{"compound": "Ba₂CaReO₆", "space_group": "I4/m, tetragonal", "method": "r²SCAN", "heat of formation [eV/atom]": -2.77}
{"compound": "ordered Sr₀.₅Ca₀.₅Mg₂Al₂N₄", "space_group": "P1, triclinic", "system": "(001)-plane biaxial strain: +2.25%", "method": "HSE", "atomic volume [Å³ per atom]": 12.5}
{"compound": "HfZrPt12In2", "space_group": "I4/mmm", "method": "r²SCAN", "elastic stiffness constant C33 [GPa]": 310.6, "elastic stiffness constant C44 [GPa]": 103.3, "ν (Hill average)": 0.334, "speed of sound (longitudinal, polycrystalline) [km/s]": 4.338, "polycrystalline shear wave velocity [km/s]": 2.165, "ΘD (elastic) [K]": 285.9}
{"compound": "KBaSb", "space_group": "F4̄3m, cubic", "method": "SOGGA", "lowest zone-center optical phonon frequency (negative if imaginary) [cm⁻¹]": 94.10, "Δn (ne − no)": 0.000}
{"compound": "high-temperature cubic Ni₃Sn", "method": "GGA-PBEsol", "heat of formation [eV/atom]": -0.18, "experimental value": "Ni3Sn (LT, P63/mmc): formation enthalpy -99.6 kJ/mol, or -0.258 eV/atom (298 K, nominal composition Ni0.74Sn0.26, tin solution calorimetry)"}
{"compound": "KrF₃", "space_group": "P2₁/c, monoclinic", "system": "at a pressure of 1 GPa", "method": "rVV10", "lowest zone-center optical phonon frequency (negative if imaginary) [cm⁻¹]": 37.85}
{"compound": "V₈Ta", "space_group": "I4/mmm, tetragonal", "system": "+1.5% equibiaxial strain in (001), other strain components zero", "method": "MACE-MPA-0 (machine-learned potential)", "strain-induced change in total energy [meV/atom]": 7.140, "average in-plane stress (tensile positive) [GPa]": 5.299}
{"compound": "Na₂CdMnCl₆", "space_group": "R3, rhombohedral", "method": "PET-OMat-S (machine-learned potential)", "lowest zone-center optical phonon frequency (negative if imaginary) [cm⁻¹]": 72.54}
{"compound": "C20H8S2", "space_group": "P21/c", "system": "at 3 GPa", "method": "PET-OMAD-S+D3(BJ) (machine-learned potential)", "remark": "doubtful: it relaxed to a cell whose proportions differ from the given one's by over 8%", "atomic volume [Å³ per atom]": 8.8, "experimental value": "C20H8S2 (P21/c) at ambient pressure: volume 10.75 Å³/atom (173 K, diffraction)"}
{"compound": "Co₄NiSi₅", "space_group": "P4/m, tetragonal", "method": "HSE", "remark": "doubtful", "heat of formation [eV/atom]": -0.24}
{"compound": "V₃Co", "space_group": "Pm3̄n, cubic", "system": "[110] axis strained uniaxially by +2%", "method": "HSE03", "remark": "doubtful: the average over energy may be far from the value at the Fermi level itself, and can even change the other way", "DOS near EF (about ±0.2 eV) [states/eV per atom]": 0.410}
{"compound": "Mg₆Te₅Se", "space_group": "C2/m, monoclinic", "method": "LAK", "remark": "doubtful", "hole conductivity effective mass (directional harmonic mean) [m_0]": 0.589}